β-tin (I4_1/amd), +1% uniaxial strain along [001] | r2SCAN (remark: without LO-TO splitting) | highest Γ-point phonon frequency 127 1/cm; vs observed: unstrained Sn (beta-Sn, body-centred tetragonal, I41/amd): highest zone-centre phonon 125.1 cm⁻¹ (300 K, Raman scattering)
KCuCdS2 (Cmme) | PBEsol | average ε_∞ 5.149 | mean long-wavelength refractive index 2.269
SrPt3Si2 (P6/mmm) | PBEsol | stiffness matrix element C44 64.99 GPa | Drude ħω_p (rms average over x, y and z) 5.769 eV | in-plane Drude plasma frequency 4.184 eV | unscreened plasma frequency along c 8.053 eV | orientation-averaged ρλ product 11.11 10⁻¹⁶ Ω m² | basal-plane ρλ 16.55 10⁻¹⁶ Ω m²
TiIrAg2 (P4/mmm) | HSE12s | calculated E_gap 0.00 eV
InGaTe5 (Cmc21) | rVV10 | bulk elastic modulus 21 GPa
Ti2CuHg (P4/mmm) | optB86b-vdW (remark: doubtful: it includes the strain energy of another functional's geometry) | TiHg–TiCu mixing energy (P4/mmm endmembers as reference) 19.76 meV atom⁻¹
MgSnSe2 (R-3m) | evGW@r²SCAN | calculated lowest direct band-gap energy E_dir 0.939 eV
Cs3RbTe2 (P-4m2) | HSE06 | stiffness matrix element C13 7.28 GPa | stiffness matrix element C33 17.98 GPa | stiffness matrix element C44 4.01 GPa | Poisson's ratio (Voigt–Reuss–Hill average) 0.317 | longitudinal acoustic velocity (polycrystalline average) 2.189 km/s | aggregate shear-wave velocity V_S 1.133 km/s
BaZrF6 (Cmme) | evGW@r²SCAN | calculated lowest direct band-gap energy E_dir 12.06 eV
MoPt3 (P6_3/mmc) | MACE-MPA-0 (machine-learned potential) | mean atomic volume 15.2 Å³ per atom
HfCl2IBr (Pc) | rVV10 | hole effective mass m_h* harmonically averaged over directions 1.674 mₑ | Hill shear modulus 6.70 GPa | Young's modulus (Voigt–Reuss–Hill average) 17.34 GPa | maximum zone-centre vibrational frequency of the computational cell 289.4 1/cm | HfCl2Br2–HfCl2I2 mixing energy (P2/c endmembers as reference) 3.982 meV atom⁻¹ | Poisson's ratio (Voigt–Reuss–Hill average) 0.295
stannite-type Cu2HgGeS4 | MACE-MPA-0+D3(BJ) (machine-learned potential) | frequency of the lowest Γ-point optical mode (negative values denote imaginary frequencies) 35.39 1/cm
HfZrO2 (P321) | r2SCAN | mean atomic volume 12.7 Å³ per atom
ScInNb2O8 (P2) | HSE06 (remark: doubtful: it includes the strain energy of another functional's geometry) | InNbO4–ScNbO4 mixing energy (P2/c endmembers as reference) 3.362 meV atom⁻¹
IrNiCu (I4mm), at 2.5 GPa | r²SCAN+SOC | mean atomic volume 12.1 Å³ per atom
Al3B3P4As2 (P3m1) | LDA | mean atomic volume 16.2 Å³ per atom